Simulation summary

Crystal; Space group; Case; Functional; Calculated bandgap energy [eV]; lab value
GaAl3N4; Cm; -; HSE06@PBE; 4.7; Al0.75Ga0.25N (alloy, wurtzite, P63mc): band gap 5.25 eV (film, 300 K, deep-UV photoluminescence)
In2GaAs3; -; film, in (11-20) orientation,, roughly 11 Å in thickness, a {110} face of the cubic parent, outermost arsenic substituted with antimony; r2SCAN+D4; 1.0; -
Al2Cu(0 0 1) surface; P2/m; 19.7 Å slab; r2SCAN; 0.0; bulk Al2Cu (Al2Cu type, I4/mcm): band gap 0 eV (a metal, no gap)
ordered Sn0.5Si0.5O2(0 1 0) surface; Pc; 10.7 Å slab; PBEsol; 2.7; -
ZrHf5N6; C2/m; -; SCAN; 0.0; -
rutile-type iridium oxide(1 0 0) surface; -; 9.0 Å slab; PBE; 0.0; bulk IrO2 (rutile, P42/mnm): band gap 0 eV (metallic, no gap)
ordered NbW0.5Mo0.5S4; Cm; -; vdW-DF2; 0.0; -
zinc-blende GaSb; F-43m; (110) surface, 13.0 Å film; r2SCAN; 0.6; bulk GaSb (zinc blende, F-43m): band gap 0.81 eV (0 K, temperature-dependent photoluminescence)